LaNiIn<sub>4</sub> (#63) / DFT-r2SCAN / atomic volume 23.0 Å^3/atom [experiment: volume = 22.78 Å³/atom (diffraction)]
Sr<sub>2</sub>ZnSn<sub>3</sub> (#194) / DFT-r2SCAN / atomic volume 30.4 Å^3/atom